DFT (r2SCAN) run on PtCaF₆ in R-3, No. 148 finished: atomic volume = 14.7 Å³/atom [observed: volume 14.64 Å³/atom (diffraction)]